DFT results

DFT (PBEsol) predicts that a (11-20)-oriented surface of lithium osmate (LiOsO₃) (space group R-3c) (slab thickness = 5.1 Å) has a vacuum work function of 5.1 eV.
DFT (PBE) gives HfTi₅N₆ (space group C2/m) a near-Fermi-level density of states (DOS, window half-width ≈ 0.4 eV) of 0.391 states/eV per atom.
DFT (LDA) gives a (110)-oriented surface of LiSc₂Pt (space group Fm-3m) (slab thickness = 4.6 Å) (remark: doubtful: it includes the strain energy of another functional's geometry) a surface energy γ of 1.3 J/m2.
DFT (r2SCAN) gives La₂B₃C (space group Amm2) a volume of 19 Å^3/atom.
PBE+D3(BJ) predicts that a sheet of GaS (space group P-6m2) (1 layer) has an electron effective mass of 0.53 m_0.
DFT (r2SCAN) predicts that SnSi₅C₆ (space group P3m1) has a theoretical maximum bandgap in the neighbourhood of the Fermi energy of 1.274 eV and a theoretical E_gap (HOMO-LUMO) of 1.274 eV.
DFT (LDA) gives a (101)-oriented surface of yttrium oxide chloride (YOCl) (space group P4/nmm) (slab thickness = 13.2 Å) a mean nearest-neighbor separation of 2.386 Å, a slab thickness between the outermost nuclei of 14.28 Å and a minimum interatomic distance of 2.104 Å.
MEAM (force field) gives Fe₂CoNi (space group I-4m2) a lowest optical-branch frequency at the BZ center (negative for an imaginary mode) of 203.8 cm^-1.
DFT (PBE) gives a sheet of SnPtSe₄ an IP of 5.4 eV.
rev-vdW-DF2 predicts that ordered Sc₀.₈In₀.₂N (space group I4/m) has an electron effective mass of 0.56 m_0.
SevenNet-l3i5 (machine-learned potential) predicts that a neutral O vacancy defect (VO) (next to 2 Si) in TiSi₂O₆ (space group C222) (36-atom simulation cell, with respect to the elemental phases) has a defect formation energy of 5.7 eV.
DFT (PBE) gives Hf₂SnSiO₈ (space group I-4m2) a theoretical bandgap of 3.6 eV.
Experimentally, MgO (Fm-3m) has a mean surface energy of 1 J/m² (298 K, in vacuum). SevenNet-l3i5+D3(BJ) (machine-learned potential) gives the (110) surface of MgO (space group Fm-3m) (18.0 Å film) a surface energy γ of 2.6 J/m2.
DFT (PBE) gives a (10-10)-oriented surface of wurtzite indium mononitride (slab thickness = 9.2 Å) (remark: doubtful: it includes the strain energy of another functional's geometry) a surface energy γ of 1.2 J/m2.
DFT (r2SCAN) predicts that a (11-20)-oriented surface of delta-tungsten mononitride (space group P-6m2) (slab thickness = 7.1 Å) has a near-Fermi-level density of states (DOS, window half-width ≈ 0.2 eV) of 0.494 states/eV per atom.
DFT (PBE) gives a (11-20)-oriented surface of ordered Sc₀.₅In₀.₅N (space group P3m1) (slab thickness = 8.9 Å) a theoretical min. direct gap of 1.282 eV.
HSE06+D3(BJ)-ATM predicts that a substitutional Lu impurity at the Ca site (LuCa) in caesium calcium chloride (CsCaCl₃) (space group Cmmm) (biaxially strained by -1.5% in the ordered crystal's own (110) plane, 1 out of 6) (remark: doubtful) has a net spin magnetisation per cell of 0.996 μB.
DFT (PBEsol) predicts that the (11-20) surface of HfTiC (space group R3m) (6.3 Å film) has a near-Fermi-level density of states (DOS, window half-width ≈ 0.2 eV) of 0.975 states/eV per atom.
DFT (PBEsol) gives a (10-10)-oriented surface of α-ditantalum carbide (space group P-3m1) (slab thickness = 10.8 Å) a vacuum work function of 3.2 eV.
In experiments on bulk LiI (Fm-3m), the band gap is 6.4 eV. HSE06@PBE gives the (110) surface of LiI (space group Fm-3m) (12.8 Å film) a theoretical bandgap of 4.7 eV.
DFT (PBE) gives ordered Zr₀.₅Ti₀.₅B₂ (space group Immm) a Zr–neighbour distance averaged over the 12 closest atoms of 2.478 Å.
Stillinger-Weber (force field) gives Cd2HgZnS2Se2 (space group Aem2) a transverse elastic wave velocity in the polycrystal of 2.311 km s⁻¹ and a θ_D from elastic constants of 262.4 K.
DFT (PBE) gives a substitutional S impurity at the N site (SN) in Ca₂InN (space group P2₁/m) (sublattice concentration 1/8) a substitution energy E_sub of -2.2 eV.
GFN1-xTB (tight binding) gives ordered Si₀.₆₂₅Ge₀.₃₇₅ (space group P-43m) a volume of 23 Å^3/atom.
Experimentally, bulk Sb2Se3 (Pnma) has a band gap of 1.18 eV (298 K). PBE0@PBE predicts that a sheet of antimonselite (diantimony triselenide) (2-layer slab) has a theoretical bandgap of 1.9 eV.
PBE+D3(BJ) predicts that a sheet of ZrTiAs₂Br₂ (space group P2/m) (2-layer slab) has a vacuum work function of 4.9 eV.
In experiments on bulk TiO2 (rutile, P42/mnm), the smallest direct gap is 3.2 eV. PBE+U predicts that a (001)-oriented surface of rutile titanium(IV) oxide (space group P4₂/mnm) (slab thickness = 7.4 Å) has a theoretical min. direct gap of 2.058 eV.
DFT (r2SCAN) gives Cu₂Cd₃Sn₃O₈ (space group C2) a theoretical maximum bandgap in the neighbourhood of the Fermi energy of 0.604 eV and a theoretical E_gap (HOMO-LUMO) of 0.604 eV.
DFT (PBEsol) gives As substituting for P in HfPN3 (space group Amm2) (1 in 6) a theoretical maximum bandgap in the neighbourhood of the Fermi energy of 0.682 eV and a theoretical E_gap (HOMO-LUMO) of 0.682 eV.
DFT (PBE) predicts that a sheet of ZrTiN₂I₂ (space group Pmm2) (2-layer slab) (remark: doubtful) has an EA of 4.9 eV.
PET-MAD-S 1.6 (machine-learned potential) predicts that SnSi5Ge5C (space group Pm) has a bulk modulus B_0 of 82 GPa.
DFT (PBE) predicts that a substitutional Nb impurity at the Ta site (NbTa) in TaMoC₂ (space group P-6m2) (with 11.1% niobium) has a near-Fermi-level density of states (DOS, window half-width ≈ 0.4 eV) of 0.507 states/eV per atom.